Ga<sub>4</sub>CuMn<sub>5</sub> (P4/mmm) (double counting: fixed, bands: pbesol, kelvin: 600) was studied in PBEsol+DMFT at 600 K with a fixed double counting, paramagnetic, where its calculated paramagnetic-phase band gap from dynamical mean-field theory equals 0.0 eV, its largest dynamically screened local magnetic moment along a single axis in the paramagnetic phase (DMFT) equals 3.38 μB and its largest instantaneous local magnetic moment along one axis from DMFT equals 3.56 μB. The (100) surface of LaBi3S6 (P21/m) was studied in r²SCAN+rVV10, where its surface formation energy equals 0.45 J m-2. Within r2SCAN meta-GGA, Ti<sub>6</sub>C<sub>3</sub>O<sub>2</sub> (C2/m) is found to have a bulk modulus B<sub>0</sub> of 213 GPa. Within HSE06 hybrid DFT, LaMoO3 (Pnma) is found to have a HSE06 mean altermagnetic band splitting of 0.012 eV. Within r²SCAN+rVV10, the (310) surface plane of AlIn<sub>2</sub>AsSe<sub>3</sub> (Cm) is found to have a surface formation energy of 0.58 J m-2. Within HSE06 hybrid DFT, triclinic KZn₂(HPO₄)(PO₄) (P1̄) is found to have a calculated smallest direct band-gap energy E<sub>g</sub>,dir of 6.08 eV. monoclinic Al₄FeTb (P2₁/m) was studied in r2SCAN meta-GGA (remark: 4f moments left out), where its largest site-resolved magnetic moment equals 1.87 μB, its magnetization equals 0.00 T, its abs(P(E<sub>F</sub>)) equals 0.00 % and its energy change from FM to the most stable non-FM ordering equals -73.3 meV per magnetic atom. Within r2SCAN meta-GGA, sodium cyanate (R3m) is found to have a heat of formation of -1.04 eV/atom. In the lab, it shows a formation enthalpy of -1.05 eV/atom (298.15 K, critically evaluated thermochemical data). Sb<sub>3</sub>AsTe<sub>3</sub> (R-3m) was studied in r²SCAN+rVV10, where its ρ<sub>calc</sub> equals 6.39 g/cm^3, its formation energy with respect to competing phases equals 22 meV per atom, its cohesive energy per atom equals 2.78 eV/atom and its density of states at the Fermi level equals 0.04 per eV per atom. AlAgGeSe<sub>4</sub> (I-4) was studied in G0W0 with the Wannier-Mott model (from r²SCAN) (remark: with the binding by the Wannier-Mott model), where its lowest direct excitonic transition energy from G₀W₀ and the Bethe–Salpeter equation equals 2.74 eV. Within r2SCAN meta-GGA, disodium peroxide (P-62m) is found to have a ρ<sub>calc</sub> of 2.67 g/cm^3, a formation energy with respect to competing phases of -72 meV per atom and a cohesive energy per atom of 3.16 eV/atom. As measured, Na2O2 (P-62m) has a density of 2.6 g/cm³ (hexagonal). Within r2SCAN meta-GGA, ordered Zr<sub>0.5</sub>Ti<sub>0.5</sub>Co (Fm-3m) is found to have a modulus of rigidity of 70 GPa and a Young's modulus of 180 GPa.